Calculated properties

| formula | space group | system | theory | remark | result | experiment |
|---|---|---|---|---|---|---|
| Bi2GaAlSb4 | I-42m, no. 121 | - | PBEsol | - | average volume per atom 35.2 Å3/atom | - |
| PdSeS(100) surface | Pca21, no. 29 | 11.7 Å thick | PBEsol | - | electron work function 4.65 eV | - |
| hcp gold | P63/mmc, no. 194 | - | EAM (force field) | - | average volume per atom 16.8 Å3/atom | volume 17.77 Å³/atom (diffraction) |
| ScTeCl | - | Si atom occupying a Sc lattice site in a sheet, biaxial strain ε_∥ = +1%, Si doping level 14.3% | PBE | doubtful | ionisation energy 4.89 eV | - |
| Pb2MoWO8 | I-4, no. 82 | - | r2SCAN | doubtful: it includes the strain energy of another functional's geometry | formation energy -2.07 eV per atom | - |
| InGa2Al2As5 | Cm, no. 8 | - | PBE+D3 | doubtful: it includes the strain energy of another functional's geometry | formation energy -0.38 eV per atom | - |
| AlInPAs | I212121, no. 24 | - | PET-OMAD-S+D3(BJ) (machine-learned potential) | - | mixing energy relative to In2PAs and Al2PAs in the P-4m2 structure -1.831 meV per atom | - |
| HfZrTiN3 | Imm2 | - | PET-MAD-S 1.6 (machine-learned potential) | - | shear modulus (VRH average) 136.3 GPa; E_Hill 340.1 GPa; Voigt-Reuss-Hill Poisson ratio ν_VRH 0.247; polycrystalline P-wave velocity 6.754 km/s; transverse elastic wave velocity in the polycrystal 3.914 km/s; Debye characteristic temperature from elastic data 578.4 K | - |
| rhombohedral lanthanum oxide fluoride(0001) surface | R-3m, no. 166 | 6.7 Å thick | r2SCAN | - | conduction band minimum below the vacuum level 1.11 eV | - |
| Cd3ZnS4 | P-43m | Cu substituting for Cd, 1 in 12 | LDA | - | theoretical maximum bandgap in the neighbourhood of the Fermi energy 0.960 eV; theoretical energy of the lowest unoccupied state relative to the highest occupied state 0.000 eV | - |
| PdAl2(111) surface | Fm-3m, no. 225 | 17.2 Å thick | MS2 | - | density of states within about 0.2 eV of the Fermi energy 0.385 states/eV per atom | - |
| Sn3Ge2Si11 | Cm, no. 8 | neutral antisite Sn on the Si sublattice (site 11 of 11), 48 atoms per supercell, pure elements as reference | PET-OMat-S (machine-learned potential) | - | defect formation enthalpy ΔH_f 0.02 eV | - |
| Sn3SiC4 | P-43m, no. 215 | - | PET-OMat-S+D3(BJ) (machine-learned potential) | - | bulk modulus K 149 GPa | - |
| AlB2-type yttrium diboride | - | neutral vacant Y site, 24-atom host supercell | PBEsol | - | density of states within about 0.4 eV of the Fermi energy 0.317 states/eV per atom | - |
| Ti2TaVSi4 | Pmmm, no. 47 | - | PBEsol | - | density of states within about 0.4 eV of the Fermi energy 0.592 states/eV per atom | - |
| sodium bismuth disulfide(11-20) surface | R-3m, no. 166 | 8.1 Å thick | HSE06 | - | theoretical VBM–CBM gap 2.59 eV | NaBiS2 (alloy, Fm-3m): band gap 1.4 eV (nanostructure, optical absorption) |
| Ir2P | Fm-3m | Se substituting for P, 1 in 8 | PBE | - | lattice parameter along the a axis 5.619 Å; average bond length at the dopant site (8 nearest neighbors) 2.488 Å; lattice volume change on a per-atom basis 1.562 % | - |
| W2MoSi6 | C2/m, no. 12 | - | PBE | - | density of states within about 0.2 eV of the Fermi energy 0.089 states/eV per atom; shear modulus (VRH average) 186.6 GPa; E_Hill 433.7 GPa | - |
| Nb4N5 | I4/m, no. 87 | - | RPBE | doubtful: it includes the strain energy of another functional's geometry | formation energy -0.90 eV per atom | - |
| Zr2N | P42/mnm, no. 136 | neutral vacant Zr site, 24-atom host supercell | PBEsol | - | average outward displacement of the defect's nearest neighbors 0.054 Å; largest atomic shift in the host crystal 0.114 Å | - |
| In4Te2SeS | Cm | sheet, 1 layer | rev-vdW-DF2 | - | formation energy -0.33 eV per atom | - |
| Hf4C3N | Pm-3m | - | PBE | - | density of states within about 0.4 eV of the Fermi energy 0.177 states/eV per atom; mixing energy relative to HfN and HfC in the Fm-3m structure -58.66 meV per atom | - |
| yttrium orthoniobate | P21, no. 4 | - | PBE | - | direction-averaged hole mass m_h (harmonic mean) 1.742 m_e | - |
| GePbN2O | Cm, no. 8 | - | mBJ | - | average electron effective mass 0.37 m_e | - |
| TaNbO5 | Pm, no. 6 | Mo atom occupying a Ta lattice site, 1/4 substitution | PBE | - | cell spin magnetic moment 1 Bohr magnetons | - |
| titanium orthosilicate(100) surface | Cmmm, no. 65 | 12.6 Å thick | PBE | - | surface energy γ 0.53 J/m² | - |
| LaPd2In | P63/mmc, no. 194 | Lu atom occupying a La lattice site, 1/8 substitution | PBEsol | - | lattice parameter along the a axis 4.613 Å; lattice parameter c 9.140 Å; average bond length at the dopant site (8 nearest neighbors) 2.997 Å; lattice volume change on a per-atom basis -1.375 % | - |
| Li2AuGa(110) surface | F-43m, no. 216 | 10.9 Å thick | WC | - | density of states within about 0.2 eV of the Fermi energy 0.355 states/eV per atom | - |
| InGaAlN3(001) surface | P21, no. 4 | 14.6 Å thick | LDA | - | mean nearest-neighbour distance 1.901 Å; z_max − z_min of the slab's atomic positions 13.24 Å; shortest interatomic distance 1.777 Å | - |
| β-CdH2O2 | - | two-dimensional structure, 1L | optB88-vdW | - | ionisation energy 4.69 eV | - |
| face-centered cubic metallic silver(111) surface | - | 7.0 Å thick | PBE+D3(BJ) | - | density of states within about 0.2 eV of the Fermi energy 0.300 states/eV per atom | - |
| silver hydrogen difluoride | R-3m, no. 166 | - | HSE06 | - | theoretical maximum bandgap in the neighbourhood of the Fermi energy 3.729 eV; theoretical energy of the lowest unoccupied state relative to the highest occupied state 3.729 eV | - |